Simulation summary

Task: estimate the DFT-PBEsol result for Ti6PtAl2 (P-62m, no. 189).
Answer: lowest Γ-point phonon frequency excluding acoustic modes (imaginary reported as negative) 108.3 cm-1

Q: What does DFT-PBEsol give for KBa2BiO5 (Immm, no. 71)?
A: The lowest Γ-point phonon frequency excluding acoustic modes (imaginary reported as negative) is -30.90 cm-1, the relative permittivity εr (electronic contribution, averaged over directions) is 4.337 and the orientationally averaged refractive index in the long-wavelength limit is 2.083.

Q: What does DFT-PBEsol give for TiPdAl5 (P4/mmm)?
A: The second-order elastic constant C33 is 186.0 GPa, the second-order elastic constant C44 is 62.38 GPa, the ν_VRH is 0.289, the polycrystalline longitudinal sound velocity is 6.696 km s⁻¹, the transverse acoustic velocity vT in polycrystalline form is 3.645 km s⁻¹ and the Debye temperature from elastic wave velocities is 478.8 K.

Task: estimate the SCAN result for Cd3BeN2O (P4/mmm, no. 123) (keeping the Ca3BeN2O lattice).
Answer: D(E) averaged from about 0.2 eV below to about 0.2 eV above EF 0.093 states/eV per atom

Measurements on WSSe (alloy, P63/mmc) find an optical gap of 1.77 eV (1 layer, micro-photoluminescence peak).
Q: What does r²SCAN+rVV10 give for WSSe (P-6m2, no. 187) (+2.4% [1-100]/[0001] shear strain)?
A: The calculated minimum direct band gap is 1.093 eV.

When unstrained TiO2 (brookite, Pbca) is measured, the static permittivity is 80 (natural mineral sample).
Task: estimate the r²SCAN+D3(BJ)-ATM result for brookite TiO2 (Pbca) (+0.8% uniaxial strain along [001]).
Answer: static dielectric constant 59.9

Task: estimate the DFT-PBEsol result for Pb6CdSTe6 (R3m, no. 160) ((0001) in-plane biaxial strain of -1.5%).
Answer: E_strain 2.896 meV per atom and average in-plane normal stress (+ tensile, − compressive) -1.003 GPa

Task: estimate the PET-OMAD-S (machine-learned potential) result for Mo2GaC (P-6m2, no. 187).
Answer: modulus of rigidity (Hill average) 117.7 GPa, VRH-averaged elastic modulus E 298.2 GPa, second-order elastic constant C11 349.8 GPa, second-order elastic constant C12 161.2 GPa, second-order elastic constant C13 122.7 GPa and second-order elastic constant C33 402.0 GPa

Task: estimate the TPSSh result for Tl2ZrF6 (P-3m1, no. 164) (under 5 GPa).
Answer: calculated minimum direct band gap 5.747 eV

Q: What does rMGGAC give for ordered KMg0.5Cd0.5Bi (P-4m2, no. 115)?
A: The calculated minimum direct band gap is 0.835 eV.

Q: What does PET-OMAD-S+D3(BJ) (machine-learned potential) give for ordered Ca2SeBr0.5Cl1.5 (Cm, no. 8) (remark: without LO-TO splitting)?
A: The highest Γ-point phonon frequency is 275 cm-1.

Q: What does DFT-r2SCAN give for Cu3Au-type HfPt3?
A: The D(E) averaged from about 0.4 eV below to about 0.4 eV above EF is 0.118 states/eV per atom and the highest zone-center phonon frequency of the computed cell is 178.3 cm-1.